{"formula": "CoNi3GeSi3", "sg": "Pm", "xc": "PET-OMat-S (machine-learned potential)", "remark": "without LO-TO splitting", "highest zone-center phonon [cm-1]": 401}
{"formula": "GeSi7", "sg": "Pmm2", "xc": "PBE", "remark": "without LO-TO splitting", "highest zone-center phonon [cm-1]": 494}
{"formula": "cadmium bromide (CdBr2)", "case": "two-dimensional crystal, with the lattice vectors of HgBr2", "xc": "TPSS", "remark": "doubtful", "hole mass (harmonic mean over directions) [m_e]": 1.724}
{"formula": "ScAuGe", "sg": "P63mc", "expt.": "a = 4.308, c = 6.846 Å (diffraction)", "xc": "PBE", "lattice constant a [Å]": 4.368, "lattice constant c [Å]": 6.911, "density [g/cm³]": 9.149, "mean distance to the nearest neighbour [Å]": 2.698}
{"formula": "ZrNbN2", "sg": "P-6m2", "xc": "PBEsol", "density of states within about 0.2 eV of the Fermi level [states/eV per atom]": 0.385, "mean Fermi velocity [10⁵ m/s]": 4.243}
{"formula": "rhombohedral chromium tribromide", "expt.": "ordered moment = 2.74 μB (for Cr, extrapolated to 0 K, by neutron diffraction, on a powder)", "xc": "r²SCAN", "largest spin moment on one atom [μB]": 2.975}
{"formula": "trigonal lithium hexafluorozirconate", "case": "ε_biax = -0.5% in the (0001) plane", "xc": "SCAN", "remark": "doubtful", "electron effective mass [m_e]": 4.50}
{"formula": "Al8Se5S3", "sg": "P3m1", "xc": "PBE+D3(BJ)", "remark": "without LO-TO splitting", "highest zone-center phonon [cm-1]": 478}